With r²SCAN, we obtain for Ta2HfC3 in Immm a density of states within about 0.2 eV of the Fermi level of 0.262 states/eV per atom.
Calculations on Ba2TaSnO6 in P4/mmm (-1.2% biaxial strain in the (100) plane) with GGA-PBE (remark: doubtful) yield a density of states within about 0.2 eV of the Fermi level of 0.112 states/eV per atom.
Calculations on Ba2ZrTiSe6 in P-3m1 (P = 4.5 GPa) with GGA-PBE yield a density of states within about 0.2 eV of the Fermi level of 0.319 states/eV per atom.
With DFT-LDA, we obtain for TiPtSe2Te2 in P-3m1 (P = 1 GPa) a density of states within about 0.2 eV of the Fermi level of 0.666 states/eV per atom, a spin polarisation near the Fermi level of 14.32 % and a largest spin moment on one atom of 0.102 μB.
Calculations on SrAl4 in I4/mmm (on the lattice of SrGa4) with PBE+D3(BJ) yield a density of states within about 0.2 eV of the Fermi level of 0.253 states/eV per atom.
Calculations on RuCuBC in Amm2 (at the lattice parameters of CoCuBC) with GGA-PBEsol yield a density of states within about 0.2 eV of the Fermi level of 0.361 states/eV per atom and a mean Fermi velocity of 3.942 10⁵ m/s.
Calculations on Fe7Pd in Cmmm (+2% axial strain in the [100] direction) with GGA-PBEsol yield a density of states within about 0.2 eV of the Fermi level of 0.936 states/eV per atom, a spin polarisation near the Fermi level of -5.38 % and a largest spin moment on one atom of 2.702 μB.
Calculations on NbWS4 in Cm (+1.2% equibiaxial strain in (100)) with PBE+D3(BJ) yield a density of states within about 0.2 eV of the Fermi level of 0.440 states/eV per atom, an energy relative to the unstrained cell of 3.849 meV/atom and a mean in-plane stress, positive in tension of 3.075 GPa.
With rVV10, we obtain for TiNbN2 in P4/mmm (+1% axial strain in the [100] direction) a density of states within about 0.2 eV of the Fermi level of 0.500 states/eV per atom, a mean Fermi velocity of 7.344 10⁵ m/s and a uniaxial stress, positive in tension of 2.664 GPa.
With DFT-LDA, we obtain for Sr2Pd2In in C2/c a density of states within about 0.2 eV of the Fermi level of 0.436 states/eV per atom.
Calculations on AgAl in R-3m with GGA-PBE yield a density of states within about 0.2 eV of the Fermi level of 0.329 states/eV per atom.
With SCAN, we obtain for osbornite (TiN) a density of states within about 0.2 eV of the Fermi level of 0.404 states/eV per atom.
Calculations on GaSnB2 in R-3m (at 7.5 GPa) with LDA+SOC yield a density of states within about 0.2 eV of the Fermi level of 0.351 states/eV per atom and a mean Fermi velocity of 12.05 10⁵ m/s.
With WC, we obtain for AlSb in Cm (initialized in the P1 phase) a density of states within about 0.2 eV of the Fermi level of 0.476 states/eV per atom.
With DFT-LDA, we obtain for SnCdS2 in P4mm (remark: doubtful) a density of states within about 0.2 eV of the Fermi level of 0.155 states/eV per atom.
As measured, unstrained InMnO3 (hexagonal manganite, P63cm) has an ordered moment of 3.25 μB (for Mn, 1.5 K, neutron powder diffraction). Calculations on InMnO3 in P63/mmc (on the lattice of InCoO3) with PW91 yield a density of states within about 0.2 eV of the Fermi level of 0.191 states/eV per atom, a spin polarisation near the Fermi level of 21.21 % and a largest spin moment on one atom of 3.527 μB.
With WC, we obtain for InHgO in P4/mmm a density of states within about 0.2 eV of the Fermi level of 0.394 states/eV per atom.
Calculations on Ru4GeSi in P-6m2 (P = 4 GPa) with GGA-PBEsol yield a density of states within about 0.2 eV of the Fermi level of 1.380 states/eV per atom and a spin polarisation near the Fermi level of -10.34 %.
Experimentally, Zn (P63/mmc) has a plasma energy of 10 eV. With revPBE, we obtain for hcp Zn in P63/mmc a density of states within about 0.2 eV of the Fermi level of 0.235 states/eV per atom, a mean Fermi velocity of 12.05 10⁵ m/s, a Drude plasma energy (mean over directions) of 9.048 eV, a Drude plasma energy (in the basal plane) of 8.073 eV, a Drude plasma energy (along c) of 10.73 eV and a resistivity times mean free path, ρλ (mean over directions) of 8.790 10⁻¹⁶ Ω m².
With GGA-PBEsol, we obtain for CeRhHg2In3 in P-4m2 a density of states within about 0.2 eV of the Fermi level of 1.166 states/eV per atom, a spin polarisation near the Fermi level of 54.93 % and a largest spin moment on one atom of 0.603 μB.
With MS2, we obtain for rock salt TiC a density of states within about 0.2 eV of the Fermi level of 0.130 states/eV per atom.
With AM05, we obtain for TiCrC2 in R-3m (-0.75% biaxial strain in the (11-20) plane) a density of states within about 0.2 eV of the Fermi level of 0.470 states/eV per atom and a mean Fermi velocity of 2.953 10⁵ m/s.
Calculations on AlBAsSb in R3m (P = 1 GPa) with SCAN yield a density of states within about 0.2 eV of the Fermi level of 0.284 states/eV per atom.
With LDA (VWN), we obtain for WNbS2Se2 in P-6m2 a density of states within about 0.2 eV of the Fermi level of 0.483 states/eV per atom.